Computed values

Calculations on SnPdRhHf2As (R3m, no. 160) with r2SCAN meta-GGA yield a modulus of rigidity of 61 GPa and a Young's modulus of elasticity of 162 GPa. Calculations on La2MnHfO6 (P21/c) with r2SCAN+U yield a modulus of rigidity of 65 GPa and a Young's modulus of elasticity of 171 GPa. With r2SCAN meta-GGA, we obtain for Co2FeTi (Fm-3m, no. 225) a modulus of rigidity of 104 GPa and a Young's modulus of elasticity of 262 GPa. Calculations on InOs4TaHf2 (P4/mmm, no. 123) with DFT-LDA yield a modulus of rigidity of 128 GPa and a Young's modulus of elasticity of 332 GPa. With r2SCAN+rVV10, we obtain for SnS (P2/c, no. 13) a modulus of rigidity of 13 GPa and a Young's modulus of elasticity of 33 GPa. In the lab, SnS (Pnma) shows a shear modulus of 23.11 GPa (polycrystal, 97% dense, ultrasonic speeds) and a Young's modulus of 39.6 GPa (ultrasonic pulse echo). With r2SCAN+rVV10, we obtain for MgCs2Cl4 (I4/mmm, no. 139) a modulus of rigidity of 8 GPa and a Young's modulus of elasticity of 23 GPa. Calculations on Ta2SiTe4 (P21/c, no. 14) with r2SCAN+rVV10 yield a modulus of rigidity of 26 GPa and a Young's modulus of elasticity of 65 GPa. With r2SCAN meta-GGA, we obtain for Nb8O9N7 (Pmm2, no. 25) a modulus of rigidity of 58 GPa and a Young's modulus of elasticity of 157 GPa. With r2SCAN meta-GGA, we obtain for B11 AgTi a modulus of rigidity of 48 GPa and a Young's modulus of elasticity of 127 GPa. With r2SCAN+U, we obtain for ZnV2O6H2 (Pnma, no. 62) a modulus of rigidity of 51 GPa and a Young's modulus of elasticity of 132 GPa. Calculations on Pd15MnAsS15 (P1, no. 1) with r2SCAN meta-GGA yield a modulus of rigidity of 32 GPa and a Young's modulus of elasticity of 88 GPa. Calculations on PoO4Te (P212121, no. 19) with r2SCAN+rVV10 yield a modulus of rigidity of 28 GPa and a Young's modulus of elasticity of 71 GPa.